Computed values

compound	symmetry	system	method	remark	result	experiment
Sc2Se	#129	-	HSE06	without LO-TO splitting	top zone-centre optical mode 248 cm^-1	-
Bi3SbO2Se4	#8	-	evGW@r2SCAN	-	calculated band gap 1.6 eV	-
AuFeF6	#148	+1.6% biaxial strain in the (10-10) plane	r2SCAN+rVV10	-	net spin moment 0.4 μB/atom	-
HP-SnPdLa	-	+3% uniaxial strain along [11-20]	CHGNet 0.3.0 (machine-learned potential)	-	cell volume per atom 25 Å³ per atom	-
Sr2CN2ClBr	Cm	-	LDA	doubtful	reciprocal of the direction-averaged inverse hole effective mass 1.541 m_0	-
NaCaAt3	P63/mmc	at 2 GPa	r2SCAN	-	lattice parameter a 8.248 angstrom; cell length c 7.224 angstrom; density 5.408 g/cm^3; average nearest-neighbor distance ⟨d_NN⟩ 3.323 angstrom; shortest bond length from At to its first coordination sphere 3.122 angstrom; longest At–X distance (X = first-shell neighbor) 3.122 angstrom	-
Ru4W3Ta2	#164	-	MACE-MPA-0 (machine-learned potential)	-	G_VRH 33.79 GPa; Hill-averaged Young's modulus 96.99 GPa; C11 356.8 GPa; C12 230.0 GPa; C13 174.3 GPa; C33 378.4 GPa	-
Ag6Mg4SrBa	#191	+4.5% biaxial strain in the (10-10) plane	PBEsol	-	electronic density of states near the Fermi level (within about 0.4 eV) 0.486 states/eV per atom; mean in-plane stress (negative in compression) 3.740 GPa	-
CdPb4STe4	#160	-	LDA	-	cell volume per atom 29 Å³ per atom	-
SnGe7Si4	#1	-0.8% biaxial strain in the (001) plane	r2SCAN	-	cell volume per atom 22 Å³ per atom	-
ZrSrP2O8	#12	-	r2SCAN	-	lowest q = 0 optical phonon frequency ν_opt (minus sign if imaginary) -38.14 cm^-1; average high-frequency dielectric constant 2.900; long-wavelength refractive index n_∞ averaged over polarisation directions 1.703	-
CdZnS2	R3m	-0.8% uniaxial strain along [0001]	MACE-MPA-0 (machine-learned potential)	-	ΔE vs. the undeformed cell 0.419 meV/atom; uniaxial normal stress (compression negative) -0.723 GPa	-
LaYNi8Ge2	Immm	-	HSE06	-	cell volume per atom 14 Å³ per atom	-
FeCr2SnO6	R3	-	PBEsol+SOC	-	net spin moment 0.2 μB/atom	-
InPd3	#59	-	PBEsol	without LO-TO splitting	top zone-centre optical mode 211 cm^-1	-
zirconium monosulfide (ZrS)	#129	+1.6% biaxial strain in the (110) plane, other dimensions held	rSCAN	-	electronic density of states near the Fermi level (within about 0.2 eV) 0.674 states/eV per atom; ΔE vs. the undeformed cell 8.103 meV/atom; mean in-plane stress (negative in compression) 4.333 GPa	-
PbRhNb	#216	-	WC	-	m_e* 0.21 m_0	-
InMnAgTe3	#1	-	r2SCAN	-	longest Ag–X distance (X = first-shell neighbor) 2.820 angstrom	-
SnZn8Ge3O16	#8	-	HSE06	-	enthalpy of mixing ΔH_mix from the Imma end members Zn2GeO4 and Zn2SnO4 1.181 meV/atom	-
Pd2LaCaAs2	#164	-	PBEsol	-	C44 34.48 GPa; direction-averaged Drude plasma frequency 3.590 eV; free-carrier plasma energy in the ab plane 4.355 eV; Drude plasma energy ħω_p along the c axis 0.853 eV; direction-averaged ρλ 25.19 10⁻¹⁶ Ω m²; resistivity–mean free path product in the basal plane 17.09 10⁻¹⁶ Ω m²	-
CdHg4S4Se	R3m	-	TPSSh	-	calculated E_g^dir 0.321 eV	-
sulphur dioxide (SO2)	#19	at 4 GPa	HSE06+D3(BJ)	without LO-TO splitting	top zone-centre optical mode 1381 cm^-1	SO2 (Aea2) at ambient pressure: highest zone-centre phonon 1322 cm⁻¹ (infrared absorption)
KLiMgTe2	I-4m2	-	RS-DDH	-	calculated band gap 3.4 eV	-
Ag2CaSr	#123	-	PBEsol	-	E_f -0.3 eV per atom	-